Calculated properties

RbTlF2 (Amm2), superlattice, 3/3 stacking; LDA; computed E_g: 1.7 eV
Mg4ZnSiAl4 (Pmma), superlattice, 2/2 stacking; HSE06; computed E_g: 0.0 eV
RhIn2 (Fm-3m); PBEsol; computed E_g: 0.0 eV
ZrCuSiAs-type LaZnAsO (P4/nmm); WC+SOC; computed E_g: 0.4 eV; vs experiment: band gap = 1.5 eV (tetragonal ZrCuSiAs-type, quoted from earlier work)